Simulation summary

At the PBEsol level, PtNi7 in P-6m2 shows a theoretical density of 11.33 g/cc, an average nearest-neighbor distance ⟨dNN⟩ of 2.475 Å, a cell length a of 5.003 Å, a c-axis lattice parameter of 4.095 Å and a mean distance between the platinum site and the 12 closest atoms of 2.514 Å.
According to rVV10, CS₂ in P4₂/mnm, #136 (P = 1.5 GPa) (remark: without LO-TO splitting) has a highest Γ-point phonon frequency of 1484 cm⁻¹. In experiments on CS2 (Cmce) at ambient pressure, the highest zone-centre phonon is 1530 cm⁻¹ (ATR infrared).
According to MACE-MPA-0 (machine-learned potential), ScAgIn2 in Fm-3m has a mean atomic volume of 21.5 Å³/atom.
According to PBEsol, B4P3Bi in I-42m has an elastic constant C13 of 76.69 GPa, an elastic constant C33 of 278.9 GPa, an elastic constant C44 of 149.5 GPa, a ν_VRH of 0.156, a vL (polycrystal) of 7.626 km/s and a polycrystalline shear wave velocity of 4.870 km/s.
According to PBEsol, wolframite-type MgWO4 in P2/c (-1.5% uniaxial strain along [010]) has a CBM effective mass of 2.49 m_0.
At the SevenNet-l3i5+D3(BJ) (machine-learned potential) level, Ba₂SiTeSe₃ in P2₁/m, #11 shows a Voigt–Reuss–Hill shear modulus of 12.53 GPa, an isotropic Young's modulus in the Voigt–Reuss–Hill (VRH) scheme of 32.82 GPa, a ν_VRH of 0.309, a vL (polycrystal) of 2.990 km/s, a polycrystalline shear wave velocity of 1.571 km/s and an elastic-constant Debye temperature TD of 166.2 K.
According to r²SCAN+D3(BJ), As₂SSe₂ in R-3m, #166 (P = 4 GPa) has a cell length a of 3.658 Å, a c-axis lattice parameter of 26.32 Å, a theoretical density of 5.551 g/cc, an average nearest-neighbor distance ⟨dNN⟩ of 2.590 Å, a minimum first-shell coordination distance d_min of As of 2.574 Å and a distance from As to its farthest first-shell neighbor of 2.651 Å.
According to optB88-vdW, Co₂FeSi in Fm-3m, #225 has a density of states within about 0.4 eV of the Fermi energy of 1.195 states/eV per atom, a spin polarization around the Fermi energy of -68.86 % and a largest local spin magnetic moment μ_spin of 2.618 Bohr magnetons. Experiment gives Co2FeSi (Fm-3m) an ordered moment of 2.6 μB (L2_1 full Heusler, for Fe, 300 K, XMCD at L2).
At the MACE-MPA-0 (machine-learned potential) level, Zr₂VMnGe₂ in P-4m2, #115 shows a Voigt–Reuss–Hill shear modulus of 68.36 GPa, an isotropic Young's modulus in the Voigt–Reuss–Hill (VRH) scheme of 175.7 GPa, an elastic constant C11 of 177.8 GPa, an elastic constant C12 of 117.8 GPa, an elastic constant C13 of 86.93 GPa and an elastic constant C33 of 300.6 GPa.
According to MS0, BaZnAsF in P4/nmm, #129 has a ΔEf of -1.96 eV/atom.
At the DD-PBE0 level, MgSnAs2O8 in C2/m (on the lattice of MgSnP2O8) shows a calculated Eg (direct) of 5.064 eV.
According to HSE06, CsVCl₆ in F-43m, #216 has a mean atomic volume of 35.5 Å³/atom.